compound, space group, case, functional, remark, V/N [Å3/atom], observed
GaNb2, I4/mmm, -, DFT (r2SCAN), -, 17.1, -
ScSeTe, P-1, -, DFT (r2SCAN), -, 26.7, -
Sn2Ge2SSe3, I4/mmm, external pressure of 4 GPa, DFT (r2SCAN), -, 22.7, -
Bi4SSeTe4, R3m, -, rev-vdW-DF2, -, 32.1, -
SrBaCl4, P4/mmm, -, hybrid DFT (HSE06), -, 30.9, -
SrAsH, R3m, +0.75% (0001) biaxial strain, hybrid DFT (HSE06), -, 22.6, -
krypton, P63/mmc, external pressure of 8 GPa, HSE06+D3, -, 29.0, -
15R-ZnS, R3m, +1.5% uniaxial strain along [0001], Stillinger-Weber (force field), -, 19.8, "unstrained ZnS (15-layer polytype, R3m): volume = 19.85 Å³/atom (diffraction)"
P2TeO8, C2/m, -, r2SCAN+D3(BJ), -, 14.6, -
Ag3LaSb2, P-3m1, -, SevenNet-0 (machine-learned potential), -, 23.9, -
Zn6La2Ca, P6/mmm, -, DFT-PBEsol, -, 21.4, -
Bi9Cd4Sr9, Pbam, +1% (010) biaxial strain, DFT (r2SCAN), -, 35.6, -
Ti2ZrHfO8, Cm, -0.8% (001) biaxial strain, DFT-PBEsol, -, 12.6, -
Ge4STe3, R3m, -0.5% (0001) biaxial strain, OFR2, -, 25.4, -
NiLiRb2F6, Fm-3m, spin-unpolarized, DFT-PBEsol, -, 13.2, -
Be2SSe, I-42d, -2% biaxial strain in the (100) plane, hybrid DFT (HSE06), -, 15.2, -
Pb4Bi4Se5Te5, Pm, +1.6% biaxial strain in the (001) plane, r2SCAN+rVV10, -, 32.2, -
Cd5OS4, I-4m2, -, MACE-MPA-0 (machine-learned potential), -, 24.0, -
Zn5Cd3Se4Te4, R3m, -, PET-OMAD-S (machine-learned potential), -, 27.3, -
CBr2Se4, Pna21, external pressure of 1.5 GPa, MACE-MPA-0+D3(BJ) (machine-learned potential), doubtful: it relaxed to a cell whose proportions differ from the given one's by over 8%, 26.3, CBr2Se4 (Pna21) at ambient pressure: volume = 26.82 Å³/atom (diffraction)
CoMoNb, Cm, external pressure of 5 GPa, r2SCAN+rVV10, -, 14.2, -
TiZrNi2, C2/m, -, MACE-MPA-0 (machine-learned potential), -, 15.4, -
C2H2N2O, Pnma, external pressure of 3 GPa, rVV10, -, 9.4, -
Ga3AlP2As2, Fmm2, +0.5% biaxial strain in the (100) plane, DFT (r2SCAN), -, 21.7, -